HfMoGa (No. 107) | PBEsol+DMFT | largest paramagnetic-state d-shell local moment at long times 0.234 μ_B | maximum short-time (τ = 0) d-shell moment 1.770 μ_B | quasiparticle mass enhancement factor m*/mb 1.120
BaNaN (I4mm) | GGA-PBEsol | softest optical mode frequency at q = 0 (negative if unstable) -154.1 cm⁻¹
Sn7Se5Te2 (No. 166) | PET-MAD-S 1.6 (machine-learned potential) | bulk modulus B0 45 GPa
NaCuC2 (No. 123), biaxial ε∥ = +1%, (110) plane | r²SCAN (remark: doubtful) | static εr 6
Hf4NbMoC6 (No. 12) | LDA | theoretical VBM–CBM gap 0.0 eV
NiCu (No. 187) | r²SCAN | volume 11 Å³ per atom
TiMnIrSn (No. 216) | r²SCAN | softest optical mode frequency at q = 0 (negative if unstable) 191.5 cm⁻¹
Lu2ZnC (No. 194), in the unit cell of Sc2ZnC | HSEsol | theoretical VBM–CBM gap 0.0 eV
Mg3GaN (No. 221) | SevenNet-l3i5 (machine-learned potential) | longitudinal wave speed cL in a polycrystal 6.710 km/s | shear sound speed (polycrystalline) 3.711 km/s | Debye temperature from elastic constants 492.1 K
rock-salt HgSe (Fm-3m) | GGA-PBEsol | volume 23 Å³ per atom [measured: HgSe (F-43m): volume 28.15 Å³/atom (diffraction)]
Sr3Ti2ZrO9 (No. 164), under biaxial strain of +2.4% in the (0001) plane, other dimensions fixed | GGA-PBEsol (remark: doubtful: two programs disagree under PBEsol) | E(ε) − E(0) 17.81 meV per atom
ordered Cd0.6Hg0.4S0.8Te0.2 (No. 44), biaxial ε∥ = -3%, (100) plane | HISS+SOC | theoretical VBM–CBM gap 1.0 eV
CdScAsS (No. 160) | r²SCAN | effective mass of electrons 0.26 m0
ordered AgAlS0.5Te0.5Se (No. 5), biaxial ε∥ = +1%, (001) plane | r²SCAN | unit-cell parameter a 12.52 angstrom | lattice parameter b 6.068 angstrom | lattice constant c 5.996 angstrom | crystal density 4.817 g cm⁻³ | average nearest-neighbour interatomic distance 2.422 angstrom | shortest Ag–neighbor distance in the first coordination shell 2.552 angstrom
Sr3VPO8 (R3m) | GGA-PBEsol | theoretical VBM–CBM gap 3.8 eV
PdSn (No. 194) | rSCAN | DOS within ~0.2 eV of EF 0.467 states/eV per atom | average Fermi velocity 8.111 10⁵ m/s